[HSE06@PBE] sodium chloride, (110) surface slab, about 8 Å thick, with Li for the outermost Na: computed electronic band gap = 5.83 eV
[r2SCAN meta-GGA] AgInTe2 (Fdd2): mean atomic volume = 34.1 Å³ per atom [expt.: AgInTe2 (I-42d): volume = 33.02 Å³/atom (diffraction)]
[PBE+rVV10L] NaW7 (P-4m2): near-Fermi-level density of states (DOS, window half-width ≈ 0.4 eV) = 0.673 states/eV per atom
[DFT (PBE)] bcc lithium, neutral Cᵢ center, 54-atom cell, from the pure elements: defect formation enthalpy ΔH_f = 1.64 eV
[SevenNet-l3i5 (machine-learned potential)] Al₂B₂As₃Sb (#8): G_Hill = 32.80 GPa, Hill-averaged Young's modulus = 83.43 GPa, Poisson's ratio ν_H in the Hill approximation = 0.272, Vickers hardness (empirical model) = 4.953 GPa, v_L (polycrystal) = 4.824 km s⁻¹, v_t (polycrystal) = 2.701 km s⁻¹
[SCAN] Si2SnGe (P-4m2), neutral Li interstitial, 32-atom cell, from the pure elements (remark: doubtful: it includes the strain energy of another functional's geometry): defect formation enthalpy ΔH_f = 0.13 eV
[PET-MAD-S 1.6+D3(BJ) (machine-learned potential)] HfSSe (#156), 2D sheet, 1 layer: heat of formation = -1.64 eV per atom
[DFT (PBE)] KNaSbNbO6 (F-43m): average electron effective mass = 0.35 m0